DFT results

Calculations on a sheet of GeS with GGA-PBE yield an electron affinity of 3.32 eV. With GGA-PBEsol, we obtain for the (100) surface plane of tetragonal BaAl4 (#139) (4.5 Å thick film) a γ_surf of 0.94 J/m2. With PET-OMat-S (machine-learned potential), we obtain for the (100) surface plane of monoclinic In2GaAl3As6 (#12) (20.4 Å thick film) a γ_surf of 0.42 J/m2. With HSEsol, we obtain for rhombohedral CsGeI3 (#160) a calculated band gap of 1.40 eV. In experiments on CsGeI3 (R3m), the band gap is 1.6 eV. Calculations on tetragonal GaNO4 (#82) with SevenNet-0 (machine-learned potential) yield a volume of 12.2 Å3/atom. Calculations on Sb at the Se position in trigonal MoSeTe (#164) (substitution level 1/8) with LDA (remark: doubtful: it includes the strain energy of another functional's geometry) yield a substitution energy of 1.62 eV. With PW91, we obtain for hexagonal Ti5Ge3 (#193) a density of states within about 0.4 eV of the Fermi energy of 0.721 states/eV per atom. With SCC-DFTB (tight binding), we obtain for the (0001) surface of Ag (R-3m) (4.7 Å film) a γ_surf of 1.04 J/m2. When Ag (Fm-3m) is measured, the mean surface energy is 1.13 J/m².